{"compound": "Y2GeSiO7", "space_group": "C2/m", "system": "C2/m site ordering, fraction of unlike pairs = 100%", "method": "DFT-PBEsol", "energy relative to the Cm ordering [meV per atom]": 0.381}
{"compound": "WSe3", "space_group": "Pm-3m", "method": "DFT-PBE", "cell volume per atom [Å³/atom]": 30.2}
{"compound": "B2 LuAu", "method": "DFT (r2SCAN)", "density of states N(E) averaged over approximately EF ± 0.2 eV [states/eV per atom]": 0.462, "⟨vF⟩ [10⁵ m/s]": 7.733, "arithmetic mean of the Voigt and Reuss shear moduli [GPa]": 46.05, "Hill-averaged Young's modulus [GPa]": 120.7, "elastic modulus C11 [GPa]": 160.8, "elastic modulus C12 [GPa]": 79.34}
{"compound": "Ti2CoCu", "space_group": "P4/mmm", "system": "(100)-plane biaxial strain: -1%", "method": "DFT-PBE", "unit cell dimension c [Å]": 6.227, "crystallographic density Dx [g cm⁻³]": 6.560, "average nearest-neighbor distance [Å]": 2.600, "smallest first-neighbour distance of titanium [Å]": 2.581, "d_max from Ti to its first coordination shell [Å]": 3.245, "ε⊥ (normal to the (100) plane) [%]": 1.376}
{"compound": "rock-salt ZnS", "space_group": "Fm-3m", "method": "DFT (LDA)", "remark": "doubtful: it includes the strain energy of another functional's geometry", "total energy with respect to the R3m structure (form 1) [meV per atom]": 274.3}
{"compound": "CaSrTi2O6", "space_group": "Pmm2", "method": "DFT-PBE", "remark": "doubtful: it includes the strain energy of another functional's geometry", "formation energy [eV/atom]": -3.09}
{"compound": "Bi2VSbO8", "space_group": "I-4", "method": "LAK", "calculated Eg^dir [eV]": 2.896}
{"compound": "Hf6AlBSb", "space_group": "P-6", "method": "DFT-PBE", "calculated bandgap [eV]": 0.00}
{"compound": "cubic potassium niobate", "system": "under uniaxial strain of +2.4% in the [111] direction", "method": "PET-MAD-S 1.6 (machine-learned potential)", "lowest zone-centre optic mode frequency (negative when imaginary) [cm⁻¹]": -229.2}
{"compound": "NaCdC12", "space_group": "P6/mmm", "method": "GFN1-xTB (tight binding)", "bulk modulus B0 [GPa]": 109}
{"compound": "Ba2ZrMnO6", "space_group": "P4/mmm", "method": "PET-OMat-S (machine-learned potential)", "bulk modulus B0 [GPa]": 133}
{"compound": "Sr3BPO3", "space_group": "P6_3/mmc", "system": "using the Ba3BPO3 cell parameters", "method": "DFT-PBEsol", "average nearest-neighbor distance [Å]": 2.107, "average distance from the Sr site to its first coordination shell [Å]": 2.663}
{"compound": "K2NaAlF6", "space_group": "Fm-3m", "system": "-1% biaxial strain in the (111) plane", "method": "DFT-PBEsol", "electron effective mass m* [mₑ]": 0.53}
{"compound": "In3AlP2Bi2", "space_group": "R3m", "method": "vdW-DF-cx", "remark": "doubtful: it includes the strain energy of another functional's geometry", "formation energy [eV/atom]": 0.01}
{"compound": "antifluorite magnesium plumbide", "system": "under uniaxial strain of +1.5% in the [001] direction", "method": "DFT-PBE", "density of states N(E) averaged over approximately EF ± 0.2 eV [states/eV per atom]": 0.107, "E_strain [meV per atom]": 0.885, "stress along the uniaxial loading direction (positive for tension) [GPa]": 0.664}
{"compound": "Ca2SbCl", "space_group": "P3m1", "method": "DFT-PBEsol", "cell volume per atom [Å³/atom]": 33.1}
{"compound": "FeSi-type ruthenium monosilicide", "space_group": "P2_13", "method": "MACE-MPA-0 (machine-learned potential)", "longitudinal acoustic velocity (polycrystalline average) [km/s]": 6.547, "polycrystalline transverse sound velocity [km/s]": 3.767, "Debye temperature derived from elastic moduli [K]": 527.5}
{"compound": "C15 LaNi2", "space_group": "Fd-3m", "system": "+1.5% biaxial strain in the (111) plane", "method": "DFT-PBEsol", "density of states N(E) averaged over approximately EF ± 0.2 eV [states/eV per atom]": 0.589, "E_strain [meV per atom]": 3.562, "mean in-plane stress (negative in compression) [GPa]": 2.335}
{"compound": "TiTaN2", "space_group": "P4/mmm", "method": "AM05", "density of states N(E) averaged over approximately EF ± 0.2 eV [states/eV per atom]": 0.440}
{"compound": "Ca2SbTaO6", "space_group": "I4/m", "method": "DFT (LDA)", "harmonic mean of the directional hole effective masses [mₑ]": 0.351}
{"compound": "MnCo", "space_group": "Pm-3m", "system": "(111)-plane biaxial strain: +3%", "method": "SCAN", "density of states N(E) averaged over approximately EF ± 0.2 eV [states/eV per atom]": 0.841, "⟨vF⟩ [10⁵ m/s]": 3.322, "spin polarization near the Fermi level [%]": 66.75, "largest atomic spin magnetic moment [μB]": 3.147, "E_strain [meV per atom]": 27.02, "mean in-plane stress (negative in compression) [GPa]": 11.71}
{"compound": "ErPt5", "space_group": "P6/mmm", "system": "under uniaxial strain of -1.6% in the [11-20] direction", "method": "DFT-PBEsol", "unit cell dimension c [Å]": 4.405, "crystallographic density Dx [g cm⁻³]": 17.97, "average nearest-neighbor distance [Å]": 2.702, "smallest first-neighbour distance of erbium [Å]": 3.018, "d_max from Er to its first coordination shell [Å]": 3.442, "⟨ε⊥⟩ [%]": 0.468}
{"compound": "Nb2Se5", "space_group": "I4/mmm", "method": "DFT-PBE", "density of states N(E) averaged over approximately EF ± 0.2 eV [states/eV per atom]": 0.531}
{"compound": "TaWC2", "space_group": "R-3m", "system": "(10-10)-plane biaxial strain: -1.5%", "method": "DFT-PBE", "calculated bandgap [eV]": 0.00}
{"compound": "AgIn3", "space_group": "I4/mmm", "method": "MACE-MPA-0 (machine-learned potential)", "cell volume per atom [Å³/atom]": 24.3}
{"compound": "t-tellurium", "method": "DFT (LDA)", "remark": "without LO-TO splitting", "top zone-centre optical mode [cm⁻¹]": 126, "experiment": "highest zone-centre phonon = 140 cm⁻¹ (trigonal, 300 K, Raman scattering)"}
{"compound": "LaAsAl2O6", "space_group": "R32", "method": "DFT (r2SCAN)", "cell volume per atom [Å³/atom]": 10.4}
{"compound": "V2CO", "space_group": "R-3m", "method": "LAK", "density of states N(E) averaged over approximately EF ± 0.2 eV [states/eV per atom]": 0.462, "⟨vF⟩ [10⁵ m/s]": 4.279}
{"compound": "NaAgO", "space_group": "F-43m", "method": "SevenNet-l3i5 (machine-learned potential)", "cell volume per atom [Å³/atom]": 15.5, "experiment": "NaAgO (I-4m2): volume = 17.37 Å³/atom (diffraction)"}
{"compound": "MoVSTe3", "space_group": "P3m1", "method": "r2SCAN+rVV10", "density of states N(E) averaged over approximately EF ± 0.2 eV [states/eV per atom]": 0.200, "spin polarization near the Fermi level [%]": 43.28, "largest atomic spin magnetic moment [μB]": 1.132}
{"compound": "Nb4C2PS", "space_group": "P-6m2", "system": "+2.4% biaxial strain in the (0001) plane", "method": "DFT-PBE", "cell volume per atom [Å³/atom]": 14.1}
{"compound": "HgZn3S2Se2", "space_group": "P3m1", "method": "Stillinger-Weber (force field)", "cell volume per atom [Å³/atom]": 22.6}